Calculated properties

hexagonal Ta₂FeAl₃ (P6₃/mmc); r2SCAN with spin-orbit coupling in second variation; orbital contribution μ_L to the moment of the most magnetic atom in r²SCAN 0.114 μB
triclinic YGa₃Ge (P1̄); DFT-r2SCAN; theoretical density 6.24 g/cc; decomposition energy ΔE_d (compound minus competing phases) 7 meV/atom; cohesive energy (E_coh) 3.77 eV per atom; density of states at the Fermi energy 0.19 per eV per atom
orthorhombic Mg₂Pd₂H (Cmce), (2 2 1) surface; DFT-r2SCAN; surface energy 1.06 J/m^2
Cu6InP3 (R3m); r2SCAN+rVV10; formation energy per atom -0.03 eV per atom
trigonal AgZn₂InS₄ (P3̄m1); r2SCANh; formation energy per atom -0.79 eV per atom
monoclinic AlGe₂N₃ (Cc); DFT-r2SCAN; formation energy per atom -0.39 eV per atom
orthorhombic AlGe₃N₅ (Pna2₁); DFT-r2SCAN; theoretical density 4.79 g/cc; decomposition energy ΔE_d (compound minus competing phases) 54 meV/atom; cohesive energy (E_coh) 4.79 eV per atom
Li2AlBO4 (I-4); DFT-r2SCAN; theoretical density 2.79 g/cc; decomposition energy ΔE_d (compound minus competing phases) 41 meV/atom; cohesive energy (E_coh) 5.76 eV per atom
tetragonal LaYSiS₅ (P4/nmm); r2SCAN+rVV10; theoretical density 4.09 g/cc; decomposition energy ΔE_d (compound minus competing phases) 196 meV/atom; cohesive energy (E_coh) 5.28 eV per atom
monoclinic Ca₆Mg₃Al (P2₁/m), (1 0 1̄) surface; DFT-r2SCAN; surface energy 0.64 J/m^2
orthorhombic FePO₄ (Pbca); r2SCAN+U; B_0 7 GPa; vs measured: FePO4 (P3121): bulk modulus = 24.2 GPa (high-pressure neutron powder diffraction)
cubic La₂Nb₂O₇ (Fd3̄m); DFT-r2SCAN; B_0 180 GPa
trigonal Eu₃Hf₃Sb₄ (P3̄1m); DFT-r2SCAN; formation energy per atom -0.79 eV per atom
monoclinic CuPtSe₂ (P2₁/m); r2SCAN+rVV10; theoretical density 9.21 g/cc; decomposition energy ΔE_d (compound minus competing phases) 36 meV/atom; cohesive energy (E_coh) 4.22 eV per atom; density of states at the Fermi energy 0.19 per eV per atom
orthorhombic YZrNi₂Si₂ (Pmn2₁); DFT-r2SCAN; theoretical density 6.16 g/cc; decomposition energy ΔE_d (compound minus competing phases) 49 meV/atom; cohesive energy (E_coh) 5.58 eV per atom; density of states at the Fermi energy 0.39 per eV per atom
triclinic Ag₂Cu₄O₄(SeO₃) (P1̄); r2SCAN+rVV10; net magnetization 0.00 μB/atom
hexagonal Zr₃Fe₃BeSi₂ (P6̄2m); DFT-r2SCAN; decomposition energy ΔE_d (compound minus competing phases) 53 meV/atom; density of states at the Fermi energy 0.39 per eV per atom
rhombohedral SrTiF₆ (R3̄); DFT-r2SCAN; shear modulus 9 GPa; elastic modulus 14 GPa
orthorhombic HfIrAl (Pnma); a learned potential, on a structure that the potential relaxed and DFT didn't; mean atomic volume of the structure optimised with a machine-learned potential and not with DFT 16.91 Å³/atom; MLFF formation energy E_form of the MLFF-optimised structure without DFT re-optimisation -0.961 eV per atom; MLP-predicted formation energy with respect to competing phases for a structure relaxed by the MLP only, without DFT -56 meV/atom
MnCoB (Fmmm), (103) surface; DFT-r2SCAN; surface energy 2.44 J/m^2
orthorhombic CoInF₇ (Imm2); r2SCAN+U+rVV10; theoretical density 3.43 g/cc; decomposition energy ΔE_d (compound minus competing phases) 42 meV/atom
orthorhombic SiP; r2SCAN+rVV10; calculated energy gap 1.41 eV; vs measured: band gap = 1.71 eV
orthorhombic SnMoN₂ (Pca2₁); r2SCAN+rVV10; volume 13.9 Å³/atom
tetragonal SrMo₈O₁₂ (P4/mnc), (1 0 0) surface; DFT-r2SCAN; work function 4.93 eV